Computed values

formula; space group; case; functional; remark; result; measured
Mg6Se2TeS3; P1; -; GAM; -; ΔE_f -0.85 eV atom⁻¹; -
K2AuCoO4; Pm; -; HSE06 hybrid DFT; -; theoretical band gap E_g 4.04 eV; -
La4CuIn3; Pmm2; uniaxially strained by -0.5% along [010]; PET-OMat-S (machine-learned potential); -; lowest zone-center optical phonon frequency (negative if imaginary) 20.77 cm⁻¹; -
ZrPtCu2; Cmcm; -; DFT (PBEsol); -; Debye temperature from elastic constants 236.3 K; -
Cu2Au2Ag; C2/c; -; PET-OMat-S (machine-learned potential); without LO-TO splitting; highest phonon wavenumber at q = 0 (without LO–TO splitting) 196 cm⁻¹; -
rock-salt CdS; -; +2% (001) biaxial strain; GW (G0W0@HSE06); -; theoretical E_g (direct) 2.697 eV; unstrained CdS (P63mc): band gap = 2.5 eV
3R-WS2; R3m; pressurized to 2 GPa; HSE06+D3(BJ); -; theoretical E_g (direct) 2.582 eV; WS2 (3R, R3m) at ambient pressure: smallest direct gap = 2.06 eV (77 K, A exciton transition energy, exciton binding not added)
stannite Cu2CdSnSe4; I-42m; -3.6% biaxial strain in the (100) plane, other dimensions held; r2SCAN meta-GGA; -; "elastic strain energy 27.95 meV/atom; ⟨σ_∥⟩ (tension positive) -5.498 GPa"; -